Computed values

Q: What does DFT (r2SCAN) give for La2ThIn (space group P4/mmm)?
A: The average volume per atom is 31.7 Å³/atom.

Q: What does r2SCAN+D4 give for PtGeTe (space group P213)?
A: The minimum energy spacing between the highest and second-highest valence bands near the band edge is 0.52 eV, the minimum eigenvalue of the hole effective-mass tensor is 0.22 m_0, the hole effective mass in the heaviest direction is 0.22 m_0, the splitting between the top two valence bands at the VBM is 0.77 eV and the conduction-band complexity factor is 4.7.

Q: What does DFT (r2SCAN) give for the (110) surface of Ho2Zr2O7 (space group Fd-3m)?
A: The surface energy per unit area is 1.32 J/m2.

Q: What does hybrid DFT (HSE06) give for ordered Mg0.25Zn0.75O (space group Pm-3m)?
A: The HSE06 conduction-band complexity factor is 1.0, the electron density-of-states effective mass (HSE06) is 0.25 m_0, the minimum eigenvalue of the electron effective mass tensor at the HSE06 level is 0.25 m_0, the largest principal electron effective mass (HSE06) is 0.25 m_0, the assured n-type complexity factor calculated with the HSE06 hybrid functional is 1.0 and the assured HSE06 electron DOS effective mass is 0.25 m_0.

Task: estimate the PBEsol with the coupling to phonons result for LuScS2 (space group R-3m).
Answer: Sommerfeld constant γ 7.61 mJ/(mol K²)

Q: What does r2SCAN+rVV10 give for PbGa2S4 (space group I4)?
A: The min ω_opt(Γ) is 32 1/cm and the highest phonon frequency at Γ with the non-analytical term correction is 401 1/cm.

Task: estimate the r2SCAN+rVV10 result for Th2SbAsN2 (space group P-4m2).
Answer: E_f -1.53 eV per atom

Q: What does derived from r2SCAN and from Eliashberg theory (on PBEsol's linear response) give for yttrium palladium borocarbide (YPd2B2C) (space group I4/mmm)?
A: The μ₀H_c(0 K) is 333 mT.

Q: What does DFT (r2SCAN) give for CsNaH2S2 (space group I4/m)?
A: The mass density is 2.62 g/cm3, the energy above the convex hull of competing phases is 13 meV/atom and the cohesive energy (E_coh) is 2.92 eV per atom.

Task: estimate the hybrid DFT (HSE06) result for ZrSF2 (space group C2/m).
Answer: theoretical band gap 3.27 eV

Q: What does DFT (r2SCAN) give for bismuth titanate (Bi4Ti3O12) (space group Aea2)?
A: The net spin moment is 0.00 Bohr magnetons per atom.

Task: estimate the DFT (r2SCAN) result for VP3 (space group Pnma) (spin-unpolarized).
Answer: average volume per atom 15.5 Å³/atom

Q: What does DFT (r2SCAN) give for SrCu2Ga (space group R-3m) (wavelength: 497, thickness: 10)?
A: The minimum ħω_p over polarizations is 2.47 eV, the median-to-maximum ratio of the plasma frequencies along the three principal axes is 1, the photon-energy span of the optically clear window above the lowest-lying plasmon mode is 0.00 eV, the optical reflectivity at a wavelength of 497 nm is 53 %, the Q_LSP (−ε′/ε″) at 497 nm is 0.64 and the CIELAB L* is 81.

Task: estimate the DFT (r2SCAN) result for KCu2S2 (space group I4/mmm).
Answer: E_f -0.70 eV per atom

Task: estimate the DFT (r2SCAN) result for LiBiS2 (space group R-3m).
Answer: m*_max (electrons and holes, all directions) 17.36 m_0

Q: What does DFT (r2SCAN) give for AgAlH4 (space group I-4)?
A: The mass density is 2.83 g/cm3, the energy above the convex hull of competing phases is 158 meV/atom and the cohesive energy (E_coh) is 2.52 eV per atom.

Task: estimate the Boltzmann equation in r2SCAN result for Si3O4NCl (space group Cm) (temperature: 300).
Answer: mean phonon thermal conductivity at 300 K calculated with the r2SCAN functional 15.0 W/(m K)

Q: What does DFT (r2SCAN) give for Ba3AgS3Cl (space group R3m)?
A: The E_f is -2.03 eV per atom.

Q: What does r2SCAN, of the electrons alone, at long wavelengths give for SrGeP2Se6 (space group P21)?
A: The birefringence magnitude is 0.154 and the refraction index is 2.627.

Task: estimate the r2SCAN, from the optical spectrum result for SnTa2MoS6 (space group P-6m2) (wavelength: 633, thickness: 10).
Answer: intraband plasma frequency 3.46 eV

Q: What does r2SCAN, at 300 K with vibrations give for holmium manganite (HoMnO3) (space group Pnma)?
A: The r2SCAN volume at 300 K including vibrational effects is 11.26 Å³/atom.
Experimentally, HoMnO3 (P63cm) has a volume of 12.43 Å³/atom (diffraction).

Q: What does DFT (r2SCAN) give for BaCaCu2P2 (space group P-3m1)?
A: The mass density is 4.91 g/cm3, the energy above the convex hull of competing phases is 5 meV/atom, the cohesive energy (E_coh) is 4.05 eV per atom and the DOS at the Fermi level is 0.15 per eV per atom.

Task: estimate the r2SCAN+rVV10 result for Ac2O2(CN2) (space group P-3m1).
Answer: min. optical phonon freq. 70 1/cm, highest phonon frequency at Γ with the non-analytical term correction 2178 1/cm and total hyperbolic bandwidth 279 1/cm

Task: estimate the DFT-PBEsol result for CaMoB4 (space group P6/mmm).
Answer: average volume per atom 9.8 Å³/atom